Compound	Symmetry	System	Method	Remark	Result	observed
rhombohedral perovskite PrNiO3	-	-	HSE12s	doubtful: the run may have ended in a false, metastable or unconverged electronic or spin state	maximum local spin moment 1.522 μ_B	-
Sr2RuTlO6	Fm-3m	-	LDA (VWN)	not the ground state	maximum local spin moment 1.675 μ_B	-
VPb2Br6	C2/m, monoclinic	-	HSE12s	-	maximum local spin moment 2.736 μ_B	-
FeScF6	R-3, rhombohedral	-	HSE06	doubtful	maximum local spin moment 4.300 μ_B	-
Sr2K2NiO2S2	I4/mmm	-	HISS	-	maximum local spin moment 1.774 μ_B	-
RbRuF6	R-3m, rhombohedral	-	vdW-DF2	-	maximum local spin moment 2.002 μ_B	-
SnHfV2S8	P2/m, monoclinic	-	HSE03	-	maximum local spin moment 1.240 μ_B	-
BaSr2NiO4	C2/c, monoclinic	-	HSE06	-	maximum local spin moment 1.510 μ_B	-
RhO2F6	P-1, triclinic	at 8 GPa	rVV10	-	maximum local spin moment 1.070 μ_B	-
ordered MnCd0.5Hg0.5S1.5Se0.5	Pm, monoclinic	on the lattice of Zn2CdHgS3Se	SCAN0	-	maximum local spin moment 4.524 μ_B	-
SrMn2Sb2	I4/mmm, tetragonal	at 0.5 GPa	PBEsol+SOC	-	maximum local spin moment 3.689 μ_B; largest absolute orbital contribution to an atom's magnetic moment 0.041 μ_B	-
GdKO2	R-3m, rhombohedral	-	HSE06	-	maximum local spin moment 6.941 μ_B	-
NiSiO3	R-3	-2.25% uniaxial strain along [0001]	TASK	-	maximum local spin moment 1.688 μ_B	-
Eu3Mg2Cu2P4	P-3m1	on the lattice of Ba3Mg2Cu2P4	HSE06	-	maximum local spin moment 6.986 μ_B	-
NiO	R-3m	-	LDA (VWN)	-	maximum local spin moment 1.184 μ_B	ordered moment 2 μB (rhombohedral, for Ni, neutron diffraction)
Mg2Sc2MoWO8	C2/m	-1.5% uniaxial strain along [010]	r²SCAN+D3(BJ)-ATM	not the ground state	maximum local spin moment 1.630 μ_B	-
Sr2MnWO6	I4/m, tetragonal	-	r2SCAN	not the ground state	maximum local spin moment 4.299 μ_B	Sr2MnWO6 (P21/c): ordered moment 4.54 μB (for Mn, 2.4 K, neutron powder diffraction)
ordered MgMnSe0.5Te1.5	P-4m2, tetragonal	-	HSE06	not the ground state	maximum local spin moment 4.629 μ_B	-
MnAl2S2Se2	P1, triclinic	-	LDA+U	-	maximum local spin moment 4.507 μ_B	-
Ca2RuZnO6	I4/m, tetragonal	-	HSE06	-	maximum local spin moment 1.201 μ_B	-
CsNaCrCl6	P312, trigonal	-	r²SCAN+rVV10	-	maximum local spin moment 2.262 μ_B	-
Zn5NiO6	C2/m, monoclinic	+3% shear strain between [100] and [010]	WC	-	maximum local spin moment 1.536 μ_B	-
MnZn3Te4	P-42m, tetragonal	-	r2SCAN	-	maximum local spin moment 4.477 μ_B	-
Sc3VO4Br4	Fmm2, orthorhombic	at 3 GPa	rVV10	-	maximum local spin moment 1.575 μ_B	-
NiWF6	R-3, rhombohedral	-	rev-vdW-DF2	-	maximum local spin moment 1.378 μ_B	-
ordered OsAl0.5In0.5O4	P-1, triclinic	-	HSE06	-	maximum local spin moment 1.546 μ_B	-
MoCdInF6	P312	-	MS-PBEl	-	maximum local spin moment 2.594 μ_B	-
FeC2N2S2	C2/m	+1.5% uniaxial strain along [100]	r²SCAN+rVV10	not the ground state	maximum local spin moment 3.402 μ_B; strain energy per atom 1.401 meV atom⁻¹; uniaxial normal stress (compression negative) 1.869 GPa	unstrained FeC2N2S2 (C2/m): ordered moment 4.95 μB (for Fe, 10 K, neutron powder diffraction)
FeNi2S4	C2/m, monoclinic	-	HSE06	doubtful	maximum local spin moment 3.715 μ_B	-
TiVSn2O8	Immm, orthorhombic	-	PBEsol+SOC	-	maximum local spin moment 0.953 μ_B; largest absolute orbital contribution to an atom's magnetic moment 0.034 μ_B	-
CuV2O6	P-1, triclinic	-	r²SCAN+rVV10	-	maximum local spin moment 0.677 μ_B	ordered moment 0.7 μB (triclinic, for Cu, 0 K, powder neutron diffraction with NMR extrapolation)
Mg2VO3	C2/m	-	vdW-DF-cx+U	-	maximum local spin moment 2.589 μ_B	-